Computed values

| compound | symmetry | method | calculated energy band gap [eV] | measured |
|---|---|---|---|---|
| Ag$_{3}$CuF$_{6}$ | P-3m1, trigonal | DFT (r2SCAN) | 0.42 | - |
| CdCoF$_{6}$ | R-3, rhombohedral | r²SCAN+U | 2.10 | - |
| ordered Mg$_{0.25}$Zn$_{0.75}$Te | P-4m2, tetragonal | hybrid DFT (HSE06) | 2.45 | Mg0.25Zn0.75Te (alloy, F-43m): band gap = 2.4 eV (UV-vis-NIR transmittance) |
| B$_{2}$SbAs | I-42d, tetragonal | hybrid DFT (HSE06) | 1.50 | - |